Simulation summary

[PBE] Zr12Mn5Bi (Immm): mean atomic volume = 20.3 Å³/atom
[r2SCAN] Ga2AlAs2Sb (Imm2), ε_[100] = -1.5%, uniaxial: mean atomic volume = 24.6 Å³/atom
[MACE-MPA-0 (machine-learned potential)] HfV3Nb2N6 (P3m1): mean atomic volume = 10.0 Å³/atom
[r2SCAN] BaCu2S2 (I4/mmm): mean atomic volume = 19.1 Å³/atom; vs experimental value: BaCu2S2 (Pnma): volume 19.67 Å³/atom (diffraction)
[PBE+D3(BJ)] MoReS4 (P-3m1): mean atomic volume = 17.0 Å³/atom
[PBEsol] HfZrSe4 (R-3m), at 6 GPa: mean atomic volume = 19.7 Å³/atom
[PBEsol] TiWCN (P3m1), ε_[0001] = -2%, uniaxial: mean atomic volume = 9.9 Å³/atom
[PET-OMat-S (machine-learned potential)] Ta3Si5 (P4/mmm), pressure: 15 GPa: mean atomic volume = 14.1 Å³/atom
[Tersoff (force field)] ordered Ge0.75Si0.25 (P3m1), ε_[1-100] = +1.2%, uniaxial: mean atomic volume = 22.1 Å³/atom
[LDA] SbGaB2N4 (Amm2): mean atomic volume = 9.7 Å³/atom
[r2SCAN+rVV10] LaPt3Ga2 (P6/mmm): mean atomic volume = 18.2 Å³/atom
[PET-OMat-S (machine-learned potential)] Ba3Mo2O7 (I4/mmm): mean atomic volume = 15.6 Å³/atom
[rigid-ion Morse (force field)] NiO (P4_2/mmc), ε_[100] = +2%, uniaxial: mean atomic volume = 12.0 Å³/atom; vs experimental value: unstrained NiO (Fm-3m): volume 9.08 Å³/atom (diffraction)
[PBE] Nb6SiAs (Pm-3): mean atomic volume = 16.8 Å³/atom
[PBE] SrCu2O2 (I4_1/amd): mean atomic volume = 15.2 Å³/atom
[r2SCAN] Bi2SbTe3 (P-3m1): mean atomic volume = 32.5 Å³/atom